{"compound": "Ta2MoGa2", "space_group": "P4/mbm", "method": "mBEEF", "calculated energy gap [eV]": 0.0}
{"compound": "pre-perovskite lead titanium oxide", "space_group": "#87", "method": "PBEsol", "calculated energy gap [eV]": 2.1}
{"compound": "cadmium(II) oxide", "space_group": "#225", "system": "ε_[001] = -4.5%, uniaxial", "expt.": "unstrained CdO (Fm-3m): optical gap 2.5 eV", "method": "HSE06", "remark": "doubtful", "calculated energy gap [eV]": 0.8}
{"compound": "RbCl2", "space_group": "I4/mmm", "system": "-1.5% biaxial strain in the (110) plane", "method": "HSE06", "calculated energy gap [eV]": 4.2}
{"compound": "Sc4RhAg3", "space_group": "#123", "method": "HSE06", "calculated energy gap [eV]": 0.0}
{"compound": "La3NOS2", "space_group": "C2/m", "method": "r2SCANh", "calculated energy gap [eV]": 2.9}
{"compound": "AsFCl2", "space_group": "#8", "system": "under 1 GPa", "method": "HSE06+D3(BJ)", "calculated energy gap [eV]": 4.4}
{"compound": "ditantalum silicide", "space_group": "#140", "expt.": "band gap 0 eV (metallic, no gap)", "method": "OFR2", "calculated energy gap [eV]": 0.0}
{"compound": "GeAs4STe6", "space_group": "#164", "system": "+0.5% (0001) biaxial strain", "method": "LDA", "calculated energy gap [eV]": 0.3}
{"compound": "NiTeMoO6", "space_group": "#18", "method": "HSE06", "remark": "not the ground state", "calculated energy gap [eV]": 3.9}
{"compound": "NbPdSi", "space_group": "#62", "system": "+1.2% (010) biaxial strain", "method": "HSEsol+SOC", "calculated energy gap [eV]": 0.0}
{"compound": "boron monoarsenide", "space_group": "#136", "expt.": "BAs (zincblende, F-43m): band gap 1.83 eV (single crystal, UV-Vis transmission)", "method": "HSE06", "calculated energy gap [eV]": 1.3}
{"compound": "Sc3PBi2", "space_group": "#164", "method": "HSE06", "calculated energy gap [eV]": 0.0}
{"compound": "ScHfCoNi", "space_group": "#216", "method": "HSE06", "calculated energy gap [eV]": 0.0}
{"compound": "BaSrZr2O6", "space_group": "#160", "system": "under 20 GPa", "method": "BLYP", "remark": "doubtful: the cell's symmetry or starting geometry may have kept it from a lower structure", "calculated energy gap [eV]": 3.6}
{"compound": "ilmenite-type LN", "system": "ε_[1-100] = +2.25%, uniaxial", "expt.": "unstrained LiNbO3 (R3c): band gap 4.0 eV (approximate value)", "method": "r²SCAN", "calculated energy gap [eV]": 4.3}
{"compound": "Zr4HfSiN2", "space_group": "P-6m2", "system": "-1.2% biaxial strain in the (0001) plane", "method": "r2SCAN+SOC", "calculated energy gap [eV]": 0.0}
{"compound": "Bi2Ge3O9", "space_group": "#176", "system": "+0.5% (0001) biaxial strain", "method": "HSE06", "calculated energy gap [eV]": 4.5}
{"compound": "Al2Te5", "space_group": "#12", "method": "HSE06", "calculated energy gap [eV]": 0.0}
{"compound": "LiCoN", "space_group": "#31", "system": "(010) plane strained biaxially by +4.5%, remaining dimensions unchanged", "method": "HSE06", "calculated energy gap [eV]": 0.0}
{"compound": "Hf2Nb2WC5", "space_group": "#160", "system": "+1.6% (0001) biaxial strain", "method": "rev-vdW-DF2", "calculated energy gap [eV]": 0.0}
{"compound": "lithium nickelate", "space_group": "#141", "expt.": "LiNiO2 (R-3m): band gap 0.4 eV (powder)", "method": "PBEsol", "calculated energy gap [eV]": 0.0}
{"compound": "Ba4Bi2S", "space_group": "#139", "method": "HSE06", "calculated energy gap [eV]": 1.0}
{"compound": "Ba2HfNbO6", "space_group": "#225", "system": "+2% (111) biaxial strain", "method": "PBEsol", "calculated energy gap [eV]": 0.0}
{"compound": "Mg3MnO4", "space_group": "Cmmm", "system": "on the lattice of Mg3CuO4", "method": "HISS", "calculated energy gap [eV]": 4.8}
{"compound": "Ba2PH", "space_group": "P4/nmm", "method": "LDA", "calculated energy gap [eV]": 0.6}
{"compound": "Ba2La2O5", "space_group": "#14", "system": "-0.75% (001) biaxial strain", "method": "GW (G₀W₀@PBEsol)", "remark": "doubtful: the step to a band edge, which was taken from another method's bands, may not hold here", "calculated energy gap [eV]": 5.4}
{"compound": "ilmenite cadmium metastannate", "expt.": "band gap 3.07 eV (ilmenite)", "method": "QSGW", "calculated energy gap [eV]": 3.7}
{"compound": "Mg2SnSi2O8", "space_group": "#12", "method": "B3LYP", "calculated energy gap [eV]": 5.8}
{"compound": "Pb4GeS2Se3", "space_group": "#166", "system": "(11-20) plane strained biaxially by -1.5%, remaining dimensions unchanged", "method": "HISS", "calculated energy gap [eV]": 0.6}
{"compound": "Ti6MoCu", "space_group": "#65", "method": "LDA", "calculated energy gap [eV]": 0.0}
{"compound": "Na5AgAs2S8", "space_group": "#6", "system": "ε_[010] = +0.75%, uniaxial", "method": "HSE06", "calculated energy gap [eV]": 2.9}